Calculated properties

Compound; Space group; System; Functional; Remark; Result; experiment
(100)-oriented intermetallic ScNi2 surface; Fd-3m; outermost layer half a layer of Ni, subsurface Sc; r2SCAN; -; scalar surface stress ½ Tr f (positive if tensile) 2.0 N/m; -
(100)-oriented intermetallic BaIrZnGa2 surface; P4/mmm; outermost layer half a layer of BaGa, subsurface IrZnGa; r2SCAN; -; scalar surface stress ½ Tr f (positive if tensile) 1.6 N/m; -
GaN (gallium nitride); -; substitutional Zn impurity at the Ga site neighboring a substitutional Li impurity at the Ga site; HSE06; -; "pairing energy (Fermi energy at mid-gap, positive = bound) -0.57 eV; pairing energy (Fermi energy at the conduction band edge, positive = bound) -0.98 eV"; -
Sn(IO3)4; P-1; interstitial Sn; r²SCAN+rVV10 with HSE06 band edges; further charges may be stable; "ZPL energy for electron capture by the +4 charge state 2.14 eV; structural relaxation energy after a defect of charge +4 captures an electron 0.57 eV; avg. phonon energy (e⁻ capture at q = +4) 44 meV; S (Huang–Rhys, lower bound) for e⁻ capture at q = +4 13.1; classical barrier for electron capture by multiphonon emission at a center of charge +4 1.07 eV; luminescence band maximum for radiative capture of an electron by the defect with charge +4 1.57 eV"; -
β'-Mo9O26; -; -; r2SCAN; -; average volume per atom 14.3 Å³/atom; volume = 13.86 Å³/atom (diffraction)
Fe0.062Ga0.938P; F-43m; substitutionally disordered alloy; r2SCAN; -; average volume per atom 20.2 Å³/atom; -
(101)-oriented löllingite-type RuAs2 surface; -; outermost layer As, subsurface Ru; r2SCAN; -; scalar surface stress ½ Tr f (positive if tensile) 0.4 N/m; -
B-Ta2O5; C2/c; substitutional Sn impurity at the Ta site; HSE06; -; "trap level Et − Ev (0/−) 0.93 eV; trap depth Ec − Et (0/−) 3.77 eV"; -
Ca2MgMoO6; P21/c; (10-1) surface, ending in O over O and O; r2SCAN; -; Δz of surface O (positive away from the slab center) -0.20 Å; -
(110)-oriented Sn2OF2 surface; C2/m; outermost layer F, subsurface Sn, from the bulk band edges; r²SCAN+rVV10; -; electron affinity 2.81 eV; -
Pd5SnSe2; I4/mmm; -; r²SCAN+rVV10; -; "layer exfoliation energy 34.8 meV/Å²; E_exf 69 meV/atom; single-layer electronic density of states at the Fermi energy 0.47 per eV per atom; single-layer work function Φ 5.04 eV; layer height h from lowest to highest nucleus 6.99 Å"; -
(001)-oriented intermetallic CaRhSn2 surface; Cmcm; outermost layer Sn, subsurface CaRh; r2SCAN; -; scalar surface stress ½ Tr f (positive if tensile) 0.8 N/m; -